## BiVO2(SeO3)2 (P2_1/c)
vdW-DF3-opt2 results
a-axis lattice constant: 6.784 angstrom
unit cell dimension b: 7.156 angstrom
cell length c: 27.112 angstrom
lattice angle β: 90.44 °

## zinc-blende GaP
revTPSS results
mean atomic volume: 20.4 Å^3/atom
experiment: volume 20.24 Å³/atom (diffraction)

## wolframite-type MgWO4 (P2/c)
optB86b-vdW results
shear modulus (isotropic average): 65.8 GPa
orientation-averaged Young's modulus: 171 GPa
isotropic Poisson's ratio: 0.300
elastic stiffness c11: 217 GPa
elastic stiffness c12: 99.0 GPa
elastic stiffness c13: 98.7 GPa

## filled skutterudite PrFe4P12
revTPSS results
heat of formation: -0.63 eV atom⁻¹

## rock-salt YS (Fm-3m)
r2SCAN+D3 results
mean atomic volume: 20.8 Å^3/atom
experiment: volume 20.65 Å³/atom (diffraction)

## tetragonal zircon BiVO4
r2SCANh results
mean atomic volume: 14.2 Å^3/atom
experiment: volume 14.63 Å³/atom (diffraction)

## alpha-PbAlO(BO3)
HSE results
a-axis lattice constant: 7.133 angstrom
unit cell dimension b: 5.749 angstrom
cell length c: 7.986 angstrom
experiment: a = 6.921, b = 5.713, c = 8.021 Å (295 K, powder neutron diffraction, on the paper's own axes)

## CePt (Cmcm)
PET-OMat (a learned potential that was trained on PBE), at its own relaxed structure and not DFT's results
heat of formation: -1.08 eV atom⁻¹
experiment: formation enthalpy -207.6 kJ/mol (298 K, high temperature calorimetry)

## MgGa2S4 (C2/c)
RPBE results
static ε_r: 10.4

## Co2MnSn (Fm-3m)
GGA-PBEsol results
a-axis lattice constant: 5.900 angstrom
experiment: a = 5.984 Å

## ilmenite CoTiO3
r2SCAN0 results
heat of formation: -2.82 eV atom⁻¹
experiment: formation enthalpy -1207.5 kJ/mol, or -2.503 eV/atom (trigonal, 298 K)

## CuNb3O8 (P2_1/c), r²SCAN-relaxed geometry
B3LYP results
computed smallest valence-to-conduction band separation at the same k-point: 2.22 eV
experiment: smallest direct gap 1.45 eV (powder, optical absorption edge)

## CrOCl (Pmmn)
r²SCAN results
unit cell dimension b: 3.862 angstrom
cell length c: 8.004 angstrom
experiment: b = 3.864 Å (on the paper's own axes)

## Pr3Ga3Ge2O10S3 (P-62c)
BEEF-vdW results
heat of formation: -2.13 eV atom⁻¹

## MgNi3C (Pm-3m)
r2SCAN0 results
heat of formation: 0.00 eV atom⁻¹

## Sr2CaWO6 (P21/c), on the r2SCAN structure
HISS results
computed smallest valence-to-conduction band separation at the same k-point: 5.42 eV
experiment: band gap 3.51 eV (double perovskite, powder, optical gap quoted from earlier work)

## diamond cubic Si
GGA-PBE results
a-axis lattice constant: 5.470 angstrom
experiment: a = 5.431 Å (diamond, 298 K)

## rock-salt YSb
r2SCAN+rVV10, Reuss's bound at 300 K results
bulk elastic modulus: 64 GPa
experiment: bulk modulus 66 GPa (NaCl type)

## calcite-type ZnCO3
PBEsol, Reuss's bound at 300 K, on the crystal relaxed again in that results
bulk elastic modulus: 117 GPa
experiment: bulk modulus 124 GPa (compression equation of state)

## tongbaite (Cr3C2)
BLYP results
elastic stiffness c33: 422 GPa
elastic stiffness c44: 196 GPa
elastic stiffness c66: 198 GPa

## Ca3Cr2Si3O12 (Ia-3d)
B3LYP results
mean atomic volume: 11.1 Å^3/atom
experiment: volume 10.79 Å³/atom (diffraction)

## CaTe2O5 (P21/c)
revPBE+D3 results
a-axis lattice constant: 9.390 angstrom
unit cell dimension b: 5.657 angstrom
cell length c: 11.122 angstrom
lattice angle β: 115.64 °

## CsIO3 (R3m)
HSE06+D3 results
computed band gap E_g: 4.26 eV
experiment: band gap 4.2 eV (powder)

## LiN3 (C2/m)
SCAN results
shear modulus (isotropic average): 18.4 GPa
orientation-averaged Young's modulus: 47.9 GPa
isotropic Poisson's ratio: 0.306
elastic stiffness c11: 74.1 GPa
elastic stiffness c12: 20.8 GPa
elastic stiffness c13: 18.6 GPa

## KInSe2 (C2/c)
r2SCAN0 results
a-axis lattice constant: 11.501 angstrom
unit cell dimension b: 11.502 angstrom
cell length c: 15.625 angstrom
lattice angle β: 99.71 °

## Ni2B (I4/mcm)
revPBE results
mean atomic volume: 8.9 Å^3/atom
experiment: volume 8.82 Å³/atom (diffraction)

## NaLuS2 (R-3m), r²SCAN-relaxed geometry
LAK results
computed smallest valence-to-conduction band separation at the same k-point: 3.95 eV

## B1 PbSe
BLYP results
elastic stiffness c33: 93.9 GPa
elastic stiffness c44: 17.8 GPa
elastic stiffness c66: 17.8 GPa
experiment: C44 15.9 GPa (300 K)

## NaCl-type LaN
BLYP results
a-axis lattice constant: 5.377 angstrom
experiment: a = 5.3 Å (NaCl type)

## MgCr2O4 (Cmcm)
optB86b-vdW results
shear modulus (isotropic average): 101 GPa
orientation-averaged Young's modulus: 257 GPa
isotropic Poisson's ratio: 0.279
elastic stiffness c11: 348 GPa
elastic stiffness c12: 118 GPa
elastic stiffness c13: 74.6 GPa

## fcc Sr
MS2 results
bulk elastic modulus: 12 GPa
experiment: bulk modulus 12 GPa

## FeB-type LaSi (Pnma)
PBE0 results
total magnetic moment per atom: 0.00 μB/atom